Simulation summary

We ran r²SCAN on Sc₄O₄Se₃ (space group Amm2) and found that its ΔH_f is -2.89 eV atom⁻¹.

We ran r2SCAN+rVV10 on KAl₂GeAs (space group P6₃mc) and found that its ΔH_f is -0.43 eV atom⁻¹.

When ordered AuGa₀.₅Al₀.₅O₂ (space group P-3m1) is calculated with r²SCAN, the ΔH_f is -1.70 eV atom⁻¹.

We ran r²SCAN on γ-manganese sulfide (space group P6₃mc) and found that its ΔH_f is -1.12 eV atom⁻¹. Experimentally, MnS (Fm-3m) has a formation enthalpy of -214 kJ/mol (298 K, thermochemical tables).

We ran r²SCAN on LiMg4MnTi18N24 (space group Immm) and found that its ΔH_f is -1.73 eV atom⁻¹.

When MgGa2GeN4 (space group Pc) is calculated with r²SCAN, the ΔH_f is -0.68 eV atom⁻¹.

When MgP2 (space group Pna21) is calculated with r²SCAN, the ΔH_f is -0.48 eV atom⁻¹.

We ran r²SCAN on Y₃Pd₇Au₂ (space group I4/mmm) and found that its ΔH_f is -0.87 eV atom⁻¹.

We ran r²SCAN on cubic Sc2O3 (space group Ia-3) and found that its ΔH_f is -3.87 eV atom⁻¹. As measured, it has a formation enthalpy of -1908.3 kJ/mol (cubic, 298 K).

We ran r²SCAN on AlB2-type chromium diboride and found that its ΔH_f is -0.35 eV atom⁻¹. In the lab, it shows a formation enthalpy of -130 kJ/mol, or -0.449 eV/atom (298 K).

When Mg₂Zn₂GaAsSe₄ (space group R3m) is calculated with r²SCAN, the ΔH_f is -0.99 eV atom⁻¹.

We ran r²SCAN on MgMnV(BO3)2 (space group Pnn2) and found that its ΔH_f is -2.51 eV atom⁻¹.

When Ta₃Bi (space group P4/nmm) is calculated with r2SCAN+rVV10, the ΔH_f is 0.02 eV atom⁻¹.

We ran r2SCAN+U on RhIr₂V₃O₁₂ (space group Imm2) and found that its ΔH_f is -1.72 eV atom⁻¹.

We ran HSE06+D3 on Na₂VTe₂ (space group R-3m) and found that its ΔH_f is -0.82 eV atom⁻¹.

When Sr₂Eu(PO₄)₂ (space group R-3m) is calculated with r2SCAN+rVV10, the ΔH_f is -3.20 eV atom⁻¹.

When CuAu-ordered CuAlSe2 (space group P-4m2) is calculated with r²SCAN, the ΔH_f is -0.74 eV atom⁻¹.

When Fe₈NiPd₃ (space group P4/mmm) is calculated with r²SCAN, the ΔH_f is -0.03 eV atom⁻¹.

When BaUO₄ (barium uranate) (space group Pbcm) is calculated with r2SCAN+U, the ΔH_f is -3.41 eV atom⁻¹. When BaUO4 (Pbcm) is measured, the formation enthalpy is -3.4498 eV/atom.

We ran r2SCAN+rVV10 on SnBi2Sb2 (space group P-3m1) (no spin) and found that its ΔH_f is 0.00 eV atom⁻¹.

We ran r²SCAN on FeCo6Ni3 (space group P4/mmm) and found that its ΔH_f is 0.00 eV atom⁻¹.

When ordered Mg₂.₅Zn₀.₅SbAs (space group P3m1) is calculated with r²SCAN, the ΔH_f is -0.54 eV atom⁻¹.

We ran r²SCAN on SrMg₅P₄ (space group P-3m1) and found that its ΔH_f is -0.96 eV atom⁻¹.

We ran r²SCAN on RuO(OH) (space group P2₁/c) and found that its ΔH_f is -1.03 eV atom⁻¹.

We ran r²SCAN on YNi₄P₂ (space group P4₂/mnm) and found that its ΔH_f is -0.86 eV atom⁻¹.

We ran rev-vdW-DF2 on GeSb₂B₆N₆Te (space group P3) and found that its ΔH_f is -0.99 eV atom⁻¹.

We ran r²SCAN on Zr2InN (space group P63/mmc) and found that its ΔH_f is -1.22 eV atom⁻¹.

We ran r2SCAN+U on Cu3WO6 (space group Ia-3) and found that its ΔH_f is -1.30 eV atom⁻¹.

We ran r2SCAN+U on Ni(BrO3)2 (space group P21/c) and found that its ΔH_f is -0.20 eV atom⁻¹.

We ran revTPSS on Zr₂Fe₃Al (space group R-3m) and found that its ΔH_f is -0.36 eV atom⁻¹.

When MnAl₃Sb₃Se (space group R3m) is calculated with HSE06, the ΔH_f is -0.46 eV atom⁻¹.

When CoGeO₃ (cobalt metagermanate) (space group C2/c) is calculated with r2SCAN+U, the ΔH_f is -1.67 eV atom⁻¹.